formula & symmetry & case & experiment & method & remark & result \\
\hline
monoclinic magnesium sesquicarbide & C2/m & - & - & HSE06 & - & calculated widest gap near the Fermi level 2.348 eV; calculated gap between filled and empty levels 2.348 eV \\
B1 calcium oxide & - & ruthenium dopant on a calcium site (Ru_Ca), sublattice concentration 1/16 & undoped CaO (rock-salt, Fm-3m): band gap = 7.09 eV & LDA & doubtful & calculated widest gap near the Fermi level 1.663 eV \\
rhombohedral MgCd6SeTe6 & R3m & neutral tellurium-site vacancy (V_Te) (site 5 of 6), calculated in a cell of 42 atoms & - & HSE06 & - & calculated widest gap near the Fermi level 1.474 eV; calculated gap between filled and empty levels 1.474 eV \\
hexagonal KCuSe & P6_3/mmc & arsenic dopant on a selenium site (As_Se), sublattice concentration 1/8 & - & B3PW91 & doubtful & calculated widest gap near the Fermi level 1.196 eV \\
monoclinic KNa2PO3S & Cm & - & - & DD-r2SCANH & - & calculated widest gap near the Fermi level 7.303 eV; calculated gap between filled and empty levels 7.303 eV \\
tetragonal MnHgC4N4Se4 & I-4 & gallium dopant on a carbon site (Ga_C), sublattice concentration 1/8 & - & N12 & - & calculated widest gap near the Fermi level 0.487 eV; calculated gap between filled and empty levels 0.080 eV \\
monoclinic Sb2AsS2 & C2/m & aluminum dopant on an antimony site (Al_Sb) (3-fold site), sublattice concentration 1/12 & - & HISS+SOC & - & calculated widest gap near the Fermi level 0.912 eV; calculated gap between filled and empty levels 0.912 eV \\
triclinic CuIn2Se3Cl & P1 & lead dopant on an indium site (Pb_In) (site 1 of 2), sublattice concentration 1/10 & - & HSE06 & - & calculated widest gap near the Fermi level 1.328 eV; calculated gap between filled and empty levels 0.000 eV \\
orthorhombic BaVO3Cl & Pnma & nitrogen dopant on an oxygen site (N_O) (2-fold site), sublattice concentration 1/24 & - & PBEsol & doubtful & calculated widest gap near the Fermi level 1.199 eV \\
Ag3PSe4 & P-43n & Si substituting for P, 1 in 4 & - & mBEEF & - & calculated widest gap near the Fermi level 0.525 eV; calculated gap between filled and empty levels 0.000 eV \\
kesterite CZTSe & I-4 & niobium dopant on a copper site (Nb_Cu) (site 1 of 2), sublattice concentration 1/10 & undoped Cu2ZnSnSe4 (kesterite, I-4): band gap = 1.05 eV (direct, at zone centre, diffuse reflectance and transmission) & HSE06 & doubtful: the moment doesn't fit the electron count, so bands are partly filled on this k-mesh & calculated widest gap near the Fermi level 0.230 eV; calculated gap between filled and empty levels 0.000 eV; net spin moment of the cell 0.750 μB; largest spin moment on one atom 0.952 μB \\
triclinic Na3MgHP2O8 & P-1 & neutral sodium-site vacancy (V_Na) (3-fold site), calculated in a cell of 45 atoms & - & HSE06 & - & calculated widest gap near the Fermi level 6.487 eV; calculated gap between filled and empty levels 0.156 eV; net spin moment of the cell 1 μB; largest spin moment on one atom 0.162 μB \\
monoclinic CaV2O5 & P2_1/m & selenium dopant on an oxygen site (Se_O) (next to 3 V), sublattice concentration 1/20 & - & HSE06 & - & calculated widest gap near the Fermi level 3.160 eV; calculated gap between filled and empty levels 3.160 eV; net spin moment of the cell 0.000 μB; largest spin moment on one atom 0.779 μB \\
orthorhombic CaThBr6 & Pmma & cerium dopant on a thorium site (Ce_Th), 25% Ce-doped & - & r2SCAN+D4 & - & calculated widest gap near the Fermi level 0.412 eV; calculated gap between filled and empty levels 0.412 eV \\
monoclinic Hg2Mo2O7 & P2/c & - & - & HSE06 & - & calculated widest gap near the Fermi level 3.178 eV; calculated gap between filled and empty levels 3.178 eV \\
rhombohedral Li7TaO6 & R3 & cobalt dopant on a lithium site (Co_Li) (site 1 of 3), sublattice concentration 1/14 & - & HSE06 & doubtful & calculated widest gap near the Fermi level 2.542 eV \\
cubic indium oxide & - & manganese dopant on an indium site (Mn_In) (site 1 of 2), sublattice concentration 1/16 & undoped In2O3 (cubic, Ia-3): band gap = 2.8 eV & vdW-DF-cx & - & calculated widest gap near the Fermi level 0.946 eV; calculated gap between filled and empty levels 0.000 eV \\
monoclinic SrBi2O4 & C2/m & bromine dopant on an oxygen site (Br_O) (site 3 of 4), sublattice concentration 1/16 & - & r2SCAN+D3(BJ) & - & calculated widest gap near the Fermi level 2.623 eV; calculated gap between filled and empty levels 0.000 eV \\
orthorhombic ScInN2 & Pmc2_1 & titanium dopant on a scandium site (Ti_Sc), sublattice concentration 1/8 & - & HSE06 & - & calculated widest gap near the Fermi level 2.655 eV; calculated gap between filled and empty levels 0.000 eV \\
cadmium germanium phosphide chalcopyrite & - & magnesium dopant on a germanium site (Mg_Ge), sublattice concentration 1/8 & undoped CdGeP2 (I-42d): band gap = 1.8 eV & HSE06 & doubtful: the run may have ended in a false, metastable or unconverged electronic or spin state & calculated widest gap near the Fermi level 1.545 eV \\
stannite Cu2CdSnS4 & I-42m & As substituting for Cd, 1 in 4 & undoped Cu2CdSnS4 (tetragonal, I-42m): band gap = 1.4 eV & revM06 & - & calculated widest gap near the Fermi level 0.501 eV; calculated gap between filled and empty levels 0.000 eV \\
monoclinic MgCdZn2O4 & P2/m & - & - & HISS & - & calculated widest gap near the Fermi level 3.264 eV; calculated gap between filled and empty levels 3.264 eV \\
orthorhombic ZrGeSeTe3 & Cmc2_1 & phosphorus dopant on a selenium site (P_Se), sublattice concentration 1/6 & - & LDA & - & calculated widest gap near the Fermi level 0.284 eV; calculated gap between filled and empty levels 0.000 eV \\
tetragonal spinel GeCu2O4 & - & - & ordered moment = 0.89 μB (for Cu, roughly, at 2 K, by neutron diffraction, on a powder) & HSE06 & - & calculated widest gap near the Fermi level 3.208 eV; calculated gap between filled and empty levels 3.208 eV; largest spin moment on one atom 0.763 μB \\
tetragonal BaSr2Sc2O6 & I4/mmm & - & - & HSE06 & - & calculated widest gap near the Fermi level 3.363 eV; calculated gap between filled and empty levels 3.363 eV \\
monoclinic InGaSTe & Pm & neutral gallium-on-indium antisite defect (Ga_In) (next to 1 In and 3 S), calculated in a cell of 32 atoms & - & HSE06 & - & calculated widest gap near the Fermi level 1.470 eV; calculated gap between filled and empty levels 1.470 eV \\
β-vanadium pentoxide & P2_1/m & selenium dopant on a vanadium site (Se_V) (4-fold site), sublattice concentration 1/8 & undoped V2O5 (layered bulk V2O5, Pmmn): optical gap = 2.35 eV (optical measurement from earlier literature) & r2SCAN+D3(BJ)-ATM & - & calculated widest gap near the Fermi level 0.904 eV; calculated gap between filled and empty levels 0.455 eV \\
orthorhombic Ba3ZrTi2O9 & Amm2 & - & - & r2SCAN & - & calculated widest gap near the Fermi level 3.094 eV; calculated gap between filled and empty levels 3.094 eV \\
tetragonal MnRh2S4 & I4_1/amd & nickel dopant on a manganese site (Ni_Mn), sublattice concentration 1/4 & - & HSE06 & - & calculated widest gap near the Fermi level 0.990 eV; calculated gap between filled and empty levels 0.990 eV; net spin moment of the cell 3 μB; largest spin moment on one atom 4.348 μB \\
hexagonal LiO & P63/mmc & Mg substituting for Li (site 2 of 2), 1 in 16 & undoped LiO (P63/mmc): optical gap = 3.0 eV (powder, 295 K, UV/Vis diffuse reflectance) & DSH & doubtful & calculated widest gap near the Fermi level 2.449 eV \\
InGa5P6 & Pm & neutral Ga-on-P antisite (site 1 of 6), 24-atom cell & - & HSE06 & - & calculated widest gap near the Fermi level 0.503 eV; calculated gap between filled and empty levels 0.000 eV \\
Li2LaBiSe4 & P2/m & - & - & HSE12 & - & calculated widest gap near the Fermi level 2.175 eV; calculated gap between filled and empty levels 2.175 eV \\